DFT (r2SCAN) predicts that Rh_Ir[0] (site 2 of 3) in Ir5RhAl6 (space group Cmmm) (36-atom cell, from the pure elements) has a formation energy of -0.3 eV.
DFT (PBEsol) predicts that the (010) surface of Ni3AgSn3 (space group Cm) (8.2 Å film) has a work function of 4.5 eV.
DFT (r2SCAN) predicts that a neutral Hf-on-Ni antisite in HfTiNi2Ge4 (space group P4mm) (32-atom cell) has a mean outward shift of the defect site's first shell of neighbours of 0.096 Å and a largest shift of a host atom of 0.250 Å.
HSEsol predicts that the (10-10) surface of Y3PtIn5 (space group P-62m) (19.2 Å film) has a calculated band gap of 0.0 eV.
HISS predicts that a (10-11)-oriented surface of KSnF3 (potassium trifluorostannate(II)) (space group R-3) (21.4 Å film) has an ionization potential of 6.0 eV.
DFT (r2SCAN) gives LaSmN2 (space group P4/mmm) (remark: doubtful: the cells may be in different spin or electronic states, so their differences needn't come from the stated change) a density of states within about 0.4 eV of the Fermi level of 0.612 states/eV per atom and an energy of mixing from SmN and LaN in the Fm-3m structure of -29.28 meV/atom.
BLYP predicts that Zr_Hf (8-fold site) in Hf5In3 (space group P6_3/mcm) (1 in 20) (remark: doubtful: it includes the strain energy of another functional's geometry) has a substitution energy of -0.2 eV.
DFT (PBEsol) gives Cd2HgSTe2 (space group I-4m2) a bulk modulus of 47 GPa.
DFT (PBEsol) predicts that Ge substituting for Ga (site 1 of 4) in Ga4Al3P3As4 (space group R3m) (25% Ge) has a calculated gap between filled and empty levels of 0.000 eV.
optB86b-vdW predicts that Pd_Mo in α-molybdenum(VI) oxide (12.5% Pd) (remark: doubtful) has a calculated widest gap near the Fermi level of 0.290 eV. As measured, undoped MoO3 (orthorhombic alpha-MoO3, Pnma) has a band gap of 3.2 eV.
revTPSS gives Rb2LiIrH6 (space group P-3m1) (remark: doubtful: it includes the strain energy of another functional's geometry) a formation energy of -0.4 eV/atom.
BEEF-vdW predicts that W substituting for Nb in LiSc2NbO6 (space group R3) (1 in 4) has a net spin moment of the cell of 0.999 μB.
HISS gives the (11-20) surface of SrCoSeO6 (space group P312) (9.7 Å film) (remark: doubtful: this k-mesh is coarse for a metal) an electron affinity of 5.1 eV.
DFT (PBEsol) predicts that Au_Al[0] in Hf3Au2Al (space group Fd-3m) (24-atom cell) has a calculated gap between filled and empty levels of 0.000 eV.
hybrid DFT (HSE06) gives a (100)-oriented surface of Y2Ni2Cu3 (space group C2/m) (8.8 Å film) a work function of 3.0 eV.
BEEF-vdW gives Zn_V[0] in VCuZn6 (space group P4/mmm) (32-atom cell) a density of states within about 0.4 eV of the Fermi level of 0.391 states/eV per atom, a spin polarisation near the Fermi level of 9.11 %, a net spin moment of the cell of 2.655 μB and a largest spin moment on one atom of 1.169 μB.